DFT results

At the r²SCAN level, PdPt2Si4 [R-3m] shows a volume of 15.9 Å³/atom. At the PBEsol level, CoAg [R-3m] (no spin) shows a volume of 13.3 Å³/atom. Measurements on unstrained AgCuS (Cmcm) find a volume of 18.00 Å³/atom (diffraction). According to r²SCAN, AgCuS [Cmcm] (-3% biaxial strain in the (001) plane) has a volume of 17.7 Å³/atom. At the PBEsol level, PdSnTeSe3 [P21] (+1% strain applied along the [010] axis) shows a volume of 25.0 Å³/atom. According to r²SCAN, Mg2InSbN4 [Pmn21] has a volume of 13.9 Å³/atom. According to SevenNet-0 (machine-learned potential), V8Al [Immm] has a volume of 13.7 Å³/atom. At the r²SCAN level, Ti6Fe2Co3Ir [I4mm] (remark: doubtful) shows a volume of 13.6 Å³/atom. At the PBEsol level, Ru3Cd7 [Im-3m] shows a volume of 19.9 Å³/atom. At the mBEEF level, ordered Sn0.5Ge0.5Se [R-3m] (+3% strain applied along the [11-20] axis) shows a volume of 24.9 Å³/atom. At the optB88-vdW level, Cs2TeI6 [Fm-3m] shows a volume of 46.0 Å³/atom. At the HISS level, CaBe2Ge2-type UCo2P2 (remark: doubtful) shows a volume of 13.8 Å³/atom. According to vdW-DF2, Sn4Ge5Si5 [R3m] (ε_biax = +2% in the (0001) plane) has a volume of 29.1 Å³/atom. At the PET-MAD-S 1.6 (machine-learned potential) level, Sc3InAlN5 [R3m] (at 2 GPa) shows a volume of 10.8 Å³/atom. According to SevenNet-0 (machine-learned potential), Ba3HfZr2Sb6 [C2/m] has a volume of 33.2 Å³/atom. According to r²SCAN, Mn3Pt5 [P2/m] has a volume of 14.9 Å³/atom. According to r²SCAN, Ga3As2Sb [P31m] has a volume of 24.7 Å³/atom. At the PBEsol level, W2Ru5 [R-3m] shows a volume of 14.1 Å³/atom. According to rev-vdW-DF2, Mn2CrS6 [C2/m] has a volume of 16.9 Å³/atom. At the GAM level, Sn5STe4 [R-3m] (+1% biaxial strain in the (10-10) plane) shows a volume of 35.8 Å³/atom. As measured, CoB (Pnma) has a volume of 7.86 Å³/atom (diffraction). At the LDA level, CoB [P63/mmc] shows a volume of 7.8 Å³/atom. According to r²SCAN, CrCu5 [C2/m] has a volume of 12.1 Å³/atom. According to SevenNet-0 (machine-learned potential), TiNbMn4 [P-3m1] has a volume of 13.0 Å³/atom. According to SevenNet-l3i5 (machine-learned potential), CoAs2O6 [P-31m] has a volume of 10.3 Å³/atom. At the SCAN+rVV10 level, Zr2VSi2 [P4/mbm] shows a volume of 16.8 Å³/atom. Measurements on BaNbO3 (Pm-3m) at ambient pressure find a volume of 13.18 Å³/atom (diffraction). According to PBEsol, cubic perovskite BaNbO3 [Pm-3m] (at 3 GPa) has a volume of 13.4 Å³/atom. According to PBEsol, WMoC [Pca21] (+1.6% strain applied along the [001] axis) has a volume of 12.3 Å³/atom. In the lab, unstrained AlN (P63mc) shows a volume of 10.43 Å³/atom (diffraction). According to HSE06, AlN [Fm-3m] (+0.75% strain applied along the [001] axis) has a volume of 8.2 Å³/atom. At the HISS level, Sc3Ag2Cu [P-3m1] shows a volume of 19.4 Å³/atom. At the MACE-MPA-0 (machine-learned potential) level, Ti3Ni5Al4 [Pmm2] (remark: doubtful: it relaxed to a cell whose proportions differ from the given one's by over 8%) shows a volume of 13.3 Å³/atom. At the PBEsol level, ordered In0.5Al0.5P0.75Sb0.25 [R3m] (ε_biax = -1% in the (11-20) plane) shows a volume of 24.5 Å³/atom. At the PET-OMat-S (machine-learned potential) level, BiGe6As [R3m] shows a volume of 22.6 Å³/atom. At the PET-MAD-S 1.6 (machine-learned potential) level, HfZr5C6 [C2/m] shows a volume of 13.1 Å³/atom.